Formula, Symmetry, System, Theory, Remark, Result, expt.
BiFeO4, I41md, -, HSE06 hybrid DFT, -, calculated least direct gap 1.07 eV, -
BaMgS2, Pnma, -, HSE06 hybrid DFT, -, calculated least direct gap 2.90 eV, -
YSi2N3, Pba2, -, r2SCAN meta-GGA, -, calculated least direct gap 0.09 eV, -
Mg19SiN10S2, P63/mmc, -, HSE06 hybrid DFT, -, calculated least direct gap 1.54 eV, -
BiMoSbSe5, P21/c, -, r2SCAN+rVV10, -, calculated least direct gap 0.88 eV, -
praseodymium trihydride, Pnma, -, r2SCAN meta-GGA, 4f levels left out, calculated least direct gap 1.62 eV, -
Zn2MoSiN4, Pc, -, r2SCAN meta-GGA, -, calculated least direct gap 0.77 eV, -
AlP3O6F6, R-3, spin polarization neglected, r2SCAN+rVV10, -, calculated least direct gap 6.85 eV, -
Al2MoO6, P21/c, -, r2SCAN meta-GGA, -, calculated least direct gap 0.21 eV, -
KCd2MnO4(OH)4, P-1, -, HSE06 hybrid DFT, -, calculated least direct gap 1.48 eV; calculated band gap with spin-orbit coupling 1.48 eV, -
Ruddlesden-Popper SrLa2Al2O7, I4/mmm, -, r2SCAN meta-GGA, -, calculated least direct gap 3.60 eV, -
La4B6O15, I-43d, -, HSE06 hybrid DFT, -, calculated least direct gap 6.22 eV; density 4.64 g/cm³; energy above competing phases 183 meV/atom, -
magnesium tetraborate, P6122, -, HSE06 hybrid DFT, -, calculated least direct gap 9.22 eV, -
Sc2TiSnO6, P-3c1, -, r2SCAN+rVV10, -, calculated least direct gap 2.77 eV, -
Ge2O3, P21/c, -, r2SCAN+U, -, calculated least direct gap 3.11 eV, -
BiCuNi2O6, R-3, -, r2SCAN+U+rVV10, -, calculated least direct gap 0.88 eV, -
Zr2P4O11F6, C2/m, -, HSE06 hybrid DFT, -, calculated least direct gap 6.16 eV, -
Nb11Tc7O52, P1, -, r2SCAN meta-GGA, -, calculated least direct gap 2.12 eV, -
ScZr3O3N3, R-3, -, HSE06 hybrid DFT, -, calculated least direct gap 3.63 eV; calculated band gap with spin-orbit coupling 3.55 eV, -
Be(SCN)2, P-4m2, -, HSE06 hybrid DFT, -, calculated least direct gap 2.90 eV, -
Fe2SBr2, Ibam, -, r2SCAN+rVV10, -, calculated least direct gap 0.91 eV, -
Cs2Au2Sn, Fdd2, -, HSE06 hybrid DFT, -, calculated least direct gap 0.86 eV; calculated band gap with spin-orbit coupling 0.75 eV, -
LiBe4P3, Cmcm, -, HSE06 hybrid DFT, -, calculated least direct gap 2.15 eV, -
vanadyl molybdate, Cc, -, r2SCAN+U, -, calculated least direct gap 1.99 eV, VMoO5 (P4/n): band gap 1.6 eV (photoacoustic spectroscopy)